First-principles data

* tetragonal Al<sub>3</sub>OsReSi (P4/mmm): DFT-r2SCAN volume 13.7 Å³/atom
* tetragonal EuB<sub>2</sub>C<sub>2</sub> (I4/mcm): DFT-PBE volume 11.1 Å³/atom
* monoclinic RaRb<sub>4</sub>As<sub>2</sub> (P2<sub>1</sub>/m): r2SCAN+rVV10 volume 40.3 Å³/atom
* orthorhombic Cu<sub>2</sub>Sr<sub>2</sub>O<sub>5</sub> (Pmma): DFT-r2SCAN volume 12.6 Å³/atom
* hexagonal Cr<sub>2</sub>KSbO<sub>6</sub> (P6<sub>3</sub>/m): DFT-r2SCAN volume 15.1 Å³/atom
* cubic CoCu<sub>2</sub>O<sub>4</sub> (Fd-3m): DFT-r2SCAN volume 9.9 Å³/atom
* triclinic Co<sub>2</sub>AgF<sub>6</sub> (P1): r2SCAN+U volume 13.0 Å³/atom
* CsBaAlF6 (F-43m): DFT-r2SCAN volume 16.4 Å³/atom
* KNiCoTe2 (I-4m2): DFT-r2SCAN volume 24.4 Å³/atom
* NaLi2GaP2 (P-4m2): r2SCAN+rVV10 volume 17.0 Å³/atom
* orthorhombic Y<sub>2</sub>Te<sub>3</sub> (Fddd): r2SCAN+rVV10 volume 34.6 Å³/atom
* orthorhombic Ir<sub>2</sub>S<sub>3</sub> (Pbcn): DFT-r2SCAN volume 15.8 Å³/atom
* rhombohedral Be<sub>4</sub>TaC<sub>3</sub> (R-3m): r2SCAN+rVV10 volume 7.8 Å³/atom
* hexagonal Hg<sub>2</sub>Pu (P6/mmm): DFT-HSE06 volume 24.7 Å³/atom
* Yb2NiCu (Amm2): DFT-r2SCAN volume 20.5 Å³/atom
* monoclinic FeNaO<sub>2</sub> (Cc): r2SCAN+U volume 13.4 Å³/atom [experiment: FeNaO2 (Pna21): volume 13.60 Å³/atom (diffraction)]
* tetragonal V<sub>3</sub>O<sub>4</sub> (I4<sub>1</sub>/amd): r2SCAN+U volume 10.8 Å³/atom
* monoclinic CrAl<sub>2</sub>GaO<sub>6</sub> (Cm): r2SCAN+U volume 9.9 Å³/atom
* zinc-blende ZnTe: DFT-PBE volume 29.5 Å³/atom [experiment: volume 28.22 Å³/atom (diffraction)]
* U3Pt3Ga8 (C2/m): DFT-r2SCAN volume 18.5 Å³/atom
* rhombohedral Mo<sub>2</sub>CH (R-3m): DFT-r2SCAN volume 9.5 Å³/atom
* ordered inverse spinel Ga<sub>2</sub>MgO<sub>4</sub> (P4<sub>1</sub>22), non-spin-polarized: r2SCAN+U volume 10.1 Å³/atom
* trigonal Ga<sub>2</sub>BO<sub>3</sub>F<sub>3</sub> (P31c): DFT-r2SCAN volume 9.5 Å³/atom
* trigonal Ta<sub>4</sub>Rb<sub>2</sub>O<sub>11</sub> (P-3m1): DFT-r2SCAN volume 14.5 Å³/atom
* MnFe2S4 (Imma): DFT-r2SCAN volume 17.8 Å³/atom
* orthorhombic Fe<sub>2</sub>MnO<sub>2</sub>F<sub>4</sub> (Pnnm): r2SCAN+U+rVV10 volume 11.5 Å³/atom
* rhombohedral AlMnY (R-3m): DFT-r2SCAN volume 20.2 Å³/atom
* rhombohedral SnNiCo<sub>4</sub>Mn<sub>4</sub> (R-3m): DFT-PBE volume 12.6 Å³/atom
* Li2MnCl4 (C2/m): r2SCAN+rVV10 volume 19.3 Å³/atom
* orthorhombic Mn<sub>2</sub>CrK<sub>3</sub>P<sub>3</sub> (Pmmn): DFT-r2SCAN volume 22.7 Å³/atom
* trigonal SrLiI<sub>3</sub> (P3m1): r2SCAN+rVV10 volume 40.2 Å³/atom
* ZnFeF5 (C2/c): r2SCAN+U+rVV10 volume 12.2 Å³/atom